Compound; Space group; System; lab value; Theory; Remark; Result
Sb2STe2; -; two-dimensional (2D) nanosheet, biaxially strained in plane by +2.25%; -; HSE06@PBE; doubtful: the k-points may have missed a band edge, or a crossing of bands; theoretical smallest valence-to-conduction band gap at the same k-point 1.296 eV
TaNbV2O10; Pm; +1% biaxial strain in the (100) plane, other dimensions held; -; PBE; -; "hole eff. mass (directional harmonic avg.) 3.908 m0; strain energy per atom 0.493 meV per atom; average in-plane stress (tensile positive) 0.882 GPa"
cubic SrTiO3; Pm-3m; -4.5% biaxial strain in the (111) plane; unstrained SrTiO3 (Pm-3m): volume = 11.85 Å³/atom (diffraction); PET-MAD-S 1.6 (machine-learned potential); -; average volume per atom 11 Å^3/atom
SnGe3O8; P3m1; -; -; rigid-ion Morse (force field); -; average volume per atom 23 Å^3/atom
Fe3Al; Fm-3m; on the lattice of Fe3Ga; -; r2SCAN; without LO-TO splitting; highest-frequency Γ mode without LO–TO splitting 353 cm^-1
SnC2O6; C2; -; -; WC; -; average volume per atom 10 Å^3/atom
Fe2SeTe; Pmmn; -2.4% uniaxial strain parallel to [001]; -; PBEsol; -; average volume per atom 16 Å^3/atom
NbTi2TaGe4; Pmmm; at 16 GPa; -; PBE; -; D(E) averaged from about 0.2 eV below to about 0.2 eV above EF 0.512 states/eV per atom